Calculated properties

| formula | space group | system | theory | remark | result | observed |
|---|---|---|---|---|---|---|
| Mg3LaY2Zn6In3 | C2 | - | SOGGA | doubtful: it includes the strain energy of another functional's geometry | mixing enthalpy with respect to F222 MgLaZn<sub>2</sub>In and F222 MgYZn<sub>2</sub>In 1.330 meV/atom | - |
| Co-Au-Cu-Sn compound CoAu<sub>2</sub>CuSn<sub>4</sub> | P3m1, No. 156 | neutral gold monovacancy (VAu) (next to 1 Au, 1 Cu and 6 Sn), 32-atom supercell, referenced to the pure elements | DFT (PBEsol) | - | defect formation enthalpy ΔH<sub>f</sub> 0.8 eV | - |
| WTi<sub>2</sub>VO<sub>8</sub> (tungsten titanium vanadium oxide) | Cmmm, No. 65 | (100) face, thickness t = 9.8 Å | optPBE-vdW | not the ground state | work function 5.2 eV | - |
| Ti-Au-Al compound TiAuAl | F-43m, No. 216 | (110) face, thickness t = 10.7 Å | EV93 | - | work function 3.6 eV | - |
| ordered TaWS<sub>0.5</sub>Se<sub>3.5</sub> | P3m1, No. 156 | antimony atom occupying a selenium lattice site (SbSe) (site 3 of 7), 1/21 substitution | MS0 | doubtful: it includes the strain energy of another functional's geometry | energy of substitution 2.2 eV | - |
| ScIrO<sub>4</sub> (scandium iridium oxide) | P2<sub>1</sub>/c, No. 14 | (001) face, thickness t = 3.5 Å | HISS | - | computed E<sub>g</sub> 2.6 eV | - |
| ZrVSe<sub>4</sub> (zirconium vanadium selenide) | P2<sub>1</sub>, No. 4 | neutral vanadium monovacancy (v<sub>V</sub>), 24-atom supercell, referenced to the pure elements | r2SCAN meta-GGA | doubtful: it includes the strain energy of another functional's geometry | defect formation enthalpy ΔH<sub>f</sub> 3.3 eV | - |
| Ag3PSe4 | Pmn21 | (100) surface, 15.7 Å film | r2SCAN meta-GGA | - | E<sub>vac</sub> − E<sub>VBM</sub> 5.5 eV | - |
| Ti-Mo-Al compound Ti<sub>4</sub>MoAl<sub>3</sub> | Cm, No. 8 | neutral titanium monovacancy (VTi) (next to 2 Al, 2 Mo and 8 Ti), 32-site supercell | r2SCAN meta-GGA | - | average DOS within approximately ±0.4 eV of the Fermi level 0.847 states/eV per atom | - |
| TaMo<sub>3</sub>Se<sub>8</sub> (tantalum molybdenum selenide) | Pm, No. 6 | ultrathin sheet, layer count 1 | r2SCAN+rVV10 | - | ⟨d<sub>NN</sub>⟩ 2.534 Å; thickness between the outermost atoms 3.340 Å; unit-cell edge length a 3.353 Å; lattice parameter b 11.60 Å | - |
| LaPtAuSi<sub>2</sub> (lanthanum platinum gold silicide) | - | thin (100)-oriented layer, slab thickness of about 11 Å, surface indexed in the ordered cell | DFT (PBEsol) | - | average DOS within approximately ±0.2 eV of the Fermi level 0.498 states/eV per atom | - |
| Mo-Ir-Rh compound Mo<sub>2</sub>Ir<sub>3</sub>Rh<sub>3</sub> | P-6m2, No. 187 | copper atom occupying an iridium lattice site (CuIr), 1/9 substitution | r2SCAN+rVV10 | - | energy of substitution 1.1 eV | - |
| ScGaAl | Pnma | - | PET-MAD-S 1.6 (machine-learned potential) | without LO-TO splitting | highest Γ-point phonon frequency 306 cm⁻¹ | - |
| LaMnNP | P4/nmm, No. 129 | neutral phosphorus monovacancy (VP), 32-site supercell | DFT (PBEsol) | - | average nearest-neighbor outward relaxation at the defect site 0.132 Å; maximum atomic displacement in the host lattice 0.132 Å | - |
| PdTa2Te6 | C2/m | sheet, 1 layer | HSE06 hybrid DFT | - | average DOS within approximately ±0.2 eV of the Fermi level 0.150 states/eV per atom | - |
| GaAl3N4 | P-4m2 | Cd substituting for Al (site 2 of 2), 1 in 24 | DD-r2SCANH | - | computed widest gap in the density of states around E<sub>F</sub> 3.884 eV; computed occupied-unoccupied gap 0.800 eV; total spin magnetic moment of the cell 1 Bohr magnetons; highest spin moment of any atom 0.189 Bohr magnetons | Al0.75Ga0.25N (alloy, wurtzite, P63mc): band gap = 5.25 eV (film, 300 K, deep-UV photoluminescence) |
| Ag-Al compound AgAl<sub>4</sub> | I4/mmm, No. 139 | lithium atom occupying a silver lattice site (LiAg), 1/5 substitution | vdW-DF2 | - | energy of substitution -0.9 eV | - |
| Ba2ZrGeO6 | Fm-3m | neutral Ge vacancy, 40-atom cell | r2SCAN+D3(BJ)-ATM | doubtful: the moment doesn't fit the electron count, so bands are partly filled on this k-mesh | computed widest gap in the density of states around E<sub>F</sub> 3.636 eV; computed occupied-unoccupied gap 0.000 eV | - |
| Au-Ag-Zn compound Au<sub>3</sub>Ag<sub>2</sub>Zn<sub>2</sub> | C2/m, No. 12 | (001) face, thickness t = 18.9 Å | HSE06 hybrid DFT | - | average DOS within approximately ±0.2 eV of the Fermi level 0.266 states/eV per atom | - |
| ordered CdSe<sub>0.75</sub>Te<sub>0.25</sub> | Pc, No. 7 | phosphorus atom occupying a selenium lattice site (PSe) (site 1 of 3), 1/12 substitution | HSE06 hybrid DFT | doubtful: the k-mesh, or the interpolation on it, may be too coarse | computed widest gap in the density of states around E<sub>F</sub> 1.291 eV | - |
| TiTaC2 | P4/mmm | neutral Ti vacancy, 32-atom cell | r2SCAN meta-GGA | - | average DOS within approximately ±0.4 eV of the Fermi level 0.230 states/eV per atom | - |
| KCdBiCl6 | P312 | (11-20) surface, 13.8 Å film | DFT (PBEsol) | - | E<sub>vac</sub> − E<sub>CBM</sub> 3.6 eV | - |
| Fe<sub>6</sub>BSi<sub>2</sub> | P31m, No. 157 | neutral iron monovacancy (VFe) (14-fold site), 27-site supercell | r2SCAN meta-GGA | - | average DOS within approximately ±0.4 eV of the Fermi level 0.457 states/eV per atom; spin polarization around the Fermi energy -55.28 %; total spin magnetic moment of the cell 37.99 Bohr magnetons; highest spin moment of any atom 2.526 Bohr magnetons | - |
| RuPt2 | I4/mmm | (001) surface, 11.7 Å film | HISS | - | computed E<sub>g</sub> 0.0 eV | - |